With DFT (PBEsol), we obtain for CoW2B2 in #71 (at 4 GPa) an a-axis length of 3.153 Å, a lattice parameter b of 4.512 Å, a c-axis length of 7.023 Å, a volumetric mass density of 14.90 g/cm^3, a mean nearest-neighbour distance of 2.086 Å and a shortest W nearest-neighbour distance of 2.316 Å. Measurements on CoW2B2 (Immm) find a = 3.177 Å (quoted experimental cell, on the paper's own axes).